compound  space group  system  functional  remark  result  measured
Zr3SSe3Te2  Cm  -  HSE06+D3(BJ)  -  calculated band gap 0.3 eV  -
BiO2  Pnna  As atom occupying a Bi lattice site (site 1 of 2), substituted fraction x = 1/16  hybrid DFT (HSE06)  -  calculated widest gap near the Fermi level 2.005 eV; calculated gap between filled and empty levels 2.005 eV  undoped BiO2 (monoclinic, C2/c): optical gap 2.0 eV (powder, UV-Vis diffuse reflectance)
SnSi2Ge3C2  Pmm2  -  DFT (r2SCAN)  doubtful: the cell and its end members may not have kept one structure  energy of mixing from SnSi5C2 and SnGe5C2 in the Pmm2 structure 17.06 meV/atom  -
Mg2Pt4AlSi3  P-4m2  neutral Si-on-Mg antisite, 40-atom cell, from the pure elements  hybrid DFT (HSE06)  doubtful: it includes the strain energy of another functional's geometry  defect formation energy 2.5 eV  -
(110)-oriented CaTiF6 surface  Fm-3m  11.6 Å thick layer  DFT (PBEsol)  -  ionization energy 8.8 eV  -
Si4CGe3  P3m1  B atom occupying a C lattice site, substituted fraction x = 1/4  GFN1-xTB (tight binding)  -  density of states within about 0.4 eV of the Fermi level 0.184 states/eV per atom  -
SrZrCu10  Pmmm  Pd atom occupying a Cu lattice site (site 2 of 5), substituted fraction x = 1/20  hybrid DFT (HSE06)  -  density of states within about 0.4 eV of the Fermi level 0.406 states/eV per atom  -
(100)-oriented TiIr2 surface  Cmmm  7.7 Å thick layer  DFT (r2SCAN)  -  density of states within about 0.2 eV of the Fermi level 0.828 states/eV per atom  -
CrGaSe3  Cc  Ti atom occupying a Cr lattice site, substituted fraction x = 1/6  rVV10  -  substitution energy -1.2 eV  -
Mg2RhGa  P63/mmc  neutral Rh-on-Mg antisite, 32-atom cell, from the pure elements  DFT (r2SCAN)  -  defect formation energy -0.5 eV  -
Cs3MgH5  I4/mcm  Ag atom occupying a Mg lattice site, substituted fraction x = 1/4  hybrid DFT (HSE06)  doubtful: it includes the strain energy of another functional's geometry  substitution energy 3.0 eV  -
hexagonal HgO  -  -  vdW-DF3-opt2  -  calculated widest gap near the Fermi level 1.256 eV; calculated gap between filled and empty levels 1.256 eV  HgO (montroydite, Pnma): band gap 1.9 eV
(100)-oriented IrBiS surface  Pca2_1  6.1 Å thick layer  hybrid DFT (HSE06)  doubtful: it includes the strain energy of another functional's geometry  surface energy 0.9 J/m2  -
ordered Al2Te0.5S2.5  Imm2  -  hybrid DFT (HSE06)  -  density 2.639 g/cm³; mean distance to the nearest neighbour 2.281 Å; lattice constant a 6.773 Å; lattice constant b 7.071 Å; lattice constant c 10.40 Å; mean distance from S to its 2 nearest neighbours 2.274 Å  -
Hg8N4ICl3  P-3m1  -  DFT (PBEsol)  -  energy of formation 0.1 eV/atom  -
Y6PtZn5  Cmmm  -  DFT (r2SCAN)  -  energy of formation -0.6 eV/atom  -
TaFeGe  P-62m  -  hybrid DFT (HSE06)  -  calculated band gap 0.0 eV  -
Nb3WV2C6  Pm  -  OFR2  -  density of states within about 0.4 eV of the Fermi level 0.454 states/eV per atom  -
Si6C  I-4m2  Ge atom occupying a Si lattice site (site 4 of 7), 4.17% Ge-doped  DFT (PBEsol)  -  density of states within about 0.4 eV of the Fermi level 0.065 states/eV per atom  -
ordered Hf0.2Ti0.8C  C2/m  -  PET-OMat-S (machine-learned potential)  -  shear modulus (Hill average) 156.5 GPa; Young's modulus (Hill average) 385.4 GPa; Poisson's ratio (Hill average) 0.231; longitudinal speed of sound in a polycrystal 8.196 km/s; transverse speed of sound in a polycrystal 4.847 km/s; elastic Debye temperature 725.1 K  -
Mg2Nb2O7  P-1  neutral vacancy on the O sublattice (site 5 of 7), 44-atom supercell, referenced to the pure elements  SevenNet-0 (machine-learned potential)  -  defect formation energy 5.5 eV  -
W2Mo2S5Te3  Pm  I atom occupying a Te lattice site (site 1 of 3), substituted fraction x = 1/6  r2SCAN+D3(BJ)  -  lattice constant a 5.697 Å; lattice constant b 3.293 Å; lattice constant c 13.09 Å; mean distance from the doped site to its 3 nearest neighbours 2.782 Å; change in volume per atom -0.252 %  -
TiNbCN  C2/m  -  DFT (PBEsol)  -  density of states within about 0.4 eV of the Fermi level 0.376 states/eV per atom; shear modulus (Hill average) 197.8 GPa; Young's modulus (Hill average) 487.3 GPa; Poisson's ratio (Hill average) 0.232; longitudinal speed of sound in a polycrystal 9.144 km/s; transverse speed of sound in a polycrystal 5.402 km/s  TiNbCN (alloy, Fm-3m): Young's modulus 460 GPa (sound velocity), Poisson's ratio 0.22 (sound velocity)
Nb5Ga3  I4/mcm  -  r2SCAN+SOC  -  density of states within about 0.4 eV of the Fermi level 0.625 states/eV per atom  -